formula  space group  system  measured  theory  remark  volume per atom [A^3/atom]
β-FeB  Pnma  -0.75% biaxial strain in the (001) plane  unstrained FeB (Pnma): volume = 8.23 Å³/atom (300 K, diffraction)  DFT (PBE)  -  8
Co3 Ta2 Ti1  P3̄  -  -  DFT (PBE)  -  14
Ca3 In1  Fm3̄m  +2% biaxial strain in the (001) plane  -  DFT (r2SCAN)  -  33
Ge1 Sc4 Te7  P3̄m1  -0.8% biaxial strain in the (0001) plane  -  rev-vdW-DF2  -  29
ordered Ga₀.₇₅Al₀.₂₅P  Amm2  +1.5% biaxial strain in the (001) plane  -  GFN1-xTB (tight binding)  -  23
Na₃VO₄ (trisodium vanadate)  I4̄2m  at 4 GPa  -  PET-OMat-S (machine-learned potential)  -  14
GdGaAl2O6  Cm  -  -  MACE-MPA-0 (machine-learned potential)  -  12
Al7 Ni5 Sc1  Imm2  -  -  DFT (PBE)  -  14
CaF2-type nickel disilicide  -  -  volume = 13.17 Å³/atom (diffraction)  GFN1-xTB (tight binding)  -  15
Ba2 Bi1 O6 Ta1  Pmm2  +4.5% biaxial strain in the (100) plane  -  DFT (PBE)  -  20
L12 Ni3Ge  Pm-3m  -  -  DFT (PBE)  -  11
In2AlP3  P3m1  -  -  PET-MAD-S 1.6 (machine-learned potential)  -  24
ordered Ga₀.₇₅Al₀.₂₅N  P3m1  +1.6% uniaxial strain along [0001]  -  LAK  -  12
ordered Ga₀.₅Al₀.₅P  P4̄m2  +2% biaxial strain in the (001) plane  -  DFT (LDA)  -  20
thortveitite-type magnesium pyroarsenate  -  -1.5% biaxial strain in the (010) plane  unstrained Mg2As2O7 (C2/m): volume = 11.77 Å³/atom (diffraction)  DFT (PBE)  -  12
Hg1 Sn1 Te3 Zn1  P3m1  -  -  PET-OMAD-S (machine-learned potential)  -  35
Hf1 Nb1 O8 Zr2  Pmm2  -  -  DFT (PBEsol)  -  11
In4 N5 Y1  I4/m  -  -  PET-OMAD-S+D3(BJ) (machine-learned potential)  -  13
NaSr3BiO6  R-3c  +2.4% uniaxial strain along [1-100]  -  DFT (PBE)  -  16
Ge1 O6 Si2  C2  -  -  RPBE  -  14
Co3 Ni3 Pt2  P4̄m2  -  -  rSCAN  doubtful  12
Al1 O6 Sc1 Y2  R3  -  -  DFT (r2SCAN)  -  12
Ba2TiSnO6  P4/mmm  +2.4% biaxial strain in the (001) plane  -  DFT (PBEsol)  -  14
Bi2RuFeO6  R3  -  -  DFT (PBEsol)  -  12